Simulation summary

Task: estimate the HSEsol result for Ge₂SbScTe₅ (P3m1) (on the lattice of Ge2SbGaTe5) (remark: doubtful: the step to a band edge, which was taken from another method's bands, may not hold here).
Answer: theoretical band gap 0.51 eV

Q: What does DFT-r2SCAN give for TiSnS4 (I-4)?
A: The E_form is -0.85 eV atom⁻¹.

Q: What does DFT-PBE give for ScTaGe4 (F222) (+1.6% uniaxial strain along [100])?
A: The maximum first-shell Sc–neighbour separation r_max is 2.984 Å and the strain averaged over the two transverse directions is -0.262 %.

Task: estimate the DFT-PBE result for GePb3C3Sn (Pm) (+1% biaxial strain in the (100) plane).
Answer: average DOS within approximately ±0.2 eV of the Fermi level 0.212 states/eV per atom, elastic strain energy 1.868 meV/atom and average in-plane stress (tensile positive) 1.328 GPa

Task: estimate the SCAN result for scrutinyite-type tin(IV) oxide.
Answer: electron effective mass m* 0.20 m_e
Measurements on SnO2 (P42/mnm) find an electron mass of 0.3 m_e (density-of-states).

Q: What does DFT-PBE give for ordered W₀.₅Mo₀.₅Al₅ (P312)?
A: The average DOS within approximately ±0.4 eV of the Fermi level is 0.190 states/eV per atom.

Task: estimate the DFT-PBE result for NaLaO2 (I41/amd).
Answer: theoretical Eg^dir 3.114 eV

Task: estimate the GLLB-SC result for CaBaOSe (P4/mmm).
Answer: theoretical Eg^dir 4.016 eV

Q: What does DFT-r2SCAN give for V₂BiCsO₇ (Pmc2₁)?
A: The largest single-site spin moment (m_max) is 0.000 Bohr magnetons.

Q: What does DFT-PBEsol give for ordered Ta₀.₅Nb₀.₅Co₃ (P-6m2)?
A: The a is 5.109 Å, the lattice parameter c is 4.105 Å, the mass density is 11.23 g/cm3, the mean distance to the closest neighbouring atom is 2.457 Å, the shortest Nb–neighbor distance in the first coordination shell is 2.556 Å and the maximum first-shell Nb–neighbour separation r_max is 2.571 Å.

Task: estimate the DFT-PBEsol result for Pb2Cd3S4Se (Imm2).
Answer: electron effective mass m* 1.18 m_e

Q: What does rSCAN give for trisilver arsenide (Ag₃As) (P6₃/mmc)?
A: The average DOS within approximately ±0.2 eV of the Fermi level is 0.172 states/eV per atom.

Task: estimate the PET-OMat-S (machine-learned potential) result for PbSb2O6-type strontium metaantimonate (-3.6% biaxial strain in the (0001) plane).
Answer: elastic strain energy 34.55 meV/atom and average in-plane stress (tensile positive) -10.53 GPa

Task: estimate the PET-MAD-S 1.6 (machine-learned potential) result for BiCd₂AsS₆ (P-31c).
Answer: speed of sound (shear waves, polycrystal) 1.863 km/s and θD from elastic constants 212.6 K

Task: estimate the SevenNet-0 (machine-learned potential) result for OsCaO₂S (P4/mmm).
Answer: atomic volume 15.0 A^3/atom

Task: estimate the DFT-PBE result for B2 NiAl (Pm-3m).
Answer: bulk modulus K 160 GPa
When it is measured, the bulk modulus is 158 GPa.

Q: What does DFT (LDA) give for In2AlP3 (P-3m1)?
A: The atomic volume is 18.6 A^3/atom.

Q: What does PBE+U give for V₃SnIn₂O₈ (Cc)?
A: The E_form is -2.02 eV atom⁻¹.

Q: What does DFT-PBEsol give for rutile TiO2 (P42/mnm) (remark: doubtful)?
A: The static dielectric constant ε0 is 449.6.
Experimentally, it has a static permittivity of 90 (rutile, microwave substrate).

Q: What does WC give for HfSiC₂ (P6₃mc)?
A: The electron effective mass m* is 0.30 m_e.

Q: What does HSE06@PBE give for Rb6ClBr5 (C2/m) (+1% biaxial strain in the (100) plane)?
A: The theoretical band gap is 5.22 eV.

Task: estimate the WC result for NbTaAgLiO₆ (C2) (remark: doubtful: it includes the strain energy of another functional's geometry).
Answer: E_form -2.26 eV atom⁻¹

Q: What does DFT-r2SCAN give for VMg₂F₈ (I-42m)?
A: The largest single-site spin moment (m_max) is 0.990 Bohr magnetons.

Task: estimate the rev-vdW-DF2 result for W2SSe3 (Pmn21).
Answer: E_form -0.65 eV atom⁻¹

Q: What does PET-MAD-S 1.6 (machine-learned potential) give for ordered Hf₀.₅Zr₁.₅MoN₃ (P-3m1)?
A: The E_form is -1.18 eV atom⁻¹.

Q: What does DFT-r2SCAN give for MoNbCN (P3m1) (+0.5% uniaxial strain along [0001])?
A: The atomic volume is 10.5 A^3/atom.

Task: estimate the DFT-PBE result for Ga4PSb3 (Cm) (remark: doubtful).
Answer: average DOS within approximately ±0.2 eV of the Fermi level 0.033 states/eV per atom

Task: estimate the PET-OMAD-S (machine-learned potential) result for ZrTa3Si4C8 (I-4m2).
Answer: Hill shear modulus 63.75 GPa, modulus of elasticity (Hill average) 172.3 GPa, elastic stiffness coefficient c11 330.0 GPa, elastic stiffness coefficient c12 96.30 GPa, elastic stiffness coefficient c13 148.4 GPa and elastic stiffness coefficient c33 296.1 GPa

Task: estimate the DFT (LDA) result for CsMn2P2 (I4/mmm) (+1.6% biaxial strain in the (001) plane, other dimensions held).
Answer: magnetic moment per atom 0.72 Bohr magnetons per atom

Task: estimate the MACE-MPA-0 (machine-learned potential) result for antiperovskite MgCNi₃ (remark: without LO-TO splitting).
Answer: top zone-centre optical mode 503 cm^-1

Task: estimate the GW (G₀W₀@PBE) result for ordered AlAs₀.₅Sb₀.₅ (P3m1).
Answer: theoretical Eg^dir 0.964 eV

Q: What does LAK give for YLaAl2O6 (P21/c) (on the lattice of YLuAl2O6)?
A: The electron effective mass m* is 0.59 m_e.